Calculated properties

crystal & symmetry & case & theory & remark & result & expt. \\
\hline
WMoS₂Se₂ & #156 & - & PBE+D3(BJ) & - & V/N 19 Å³ per atom & - \\
GeBi₂Se₂Te₂ & #25 & - & GGA-PBE & doubtful: the gap is so narrow that the bands may be crossed or inverted & theoretical minimum direct band gap 0.114 eV & - \\
CdMgSn₂O₆ & #146 & -1.2% biaxial strain in the (11-20) plane & MACE-MPA-0 (machine-learned potential) & - & V/N 12 Å³ per atom & - \\
HfZr₃O₈ & #21 & +3% biaxial strain in the (100) plane & GGA-PBE & - & V/N 15 Å³ per atom & - \\
Si₅GeN₈ & #9 & +1% biaxial strain in the (001) plane & HSE06@PBE & - & theoretical band gap Eg 5.6 eV & - \\
spinel sodium tungstate & - & - & GGA-PBE & - & lattice parameter a 9.250 angstrom; theoretical density 4.932 g cm⁻³; average nearest-neighbor distance ⟨dNN⟩ 1.985 angstrom; minimum distance from Na to its nearest neighbors 2.431 angstrom; distance from Na to its farthest first-shell neighbor 2.431 angstrom & a = 9.13 Å (298 K, diffraction) \\
åkermanite-type Sr₂CoSi₂O₇ & - & - & PBE+U & - & lattice parameter a 8.104 angstrom; unit-cell edge length c 5.229 angstrom & a = 8.03, c = 5.16 Å (295 K) \\
Ba₂ScGaO₄F₂ & #139 & +1% biaxial strain in the (110) plane, other dimensions held & MACE-MPA-0 (machine-learned potential) & - & E_strain 1.878 meV per atom; half-trace of the in-plane stress tensor (compression negative) 2.064 GPa & - \\
copper(II) selenide & #194 & - & r²SCAN & - & near-Fermi-level density of states (DOS, window half-width ≈ 0.2 eV) 0.595 states/eV per atom; average band velocity magnitude at EF 5.667 10⁵ m/s & - \\
hexagonal gallium nitride & - & +1.5% biaxial strain in the (0001) plane & vdW-DF2 & - & V/N 13 Å³ per atom & unstrained GaN (P63mc): volume = 11.52 Å³/atom (diffraction) \\
AuPdPtSn & #216 & - & MACE-MPA-0 (machine-learned potential) & - & single-crystal elastic constant C11 128.1 GPa; single-crystal elastic constant C12 157.2 GPa; single-crystal elastic constant C44 51.09 GPa & - \\
YTiO3 & R-3c & - & GGA-PBE & - & net magnetization 0.2 μB per atom & YTiO3 (Pnma): net moment = 0.168 μB/atom (in a field of 7 T along the easy axis, at 5 K, by SQUID magnetometry, on a single crystal) \\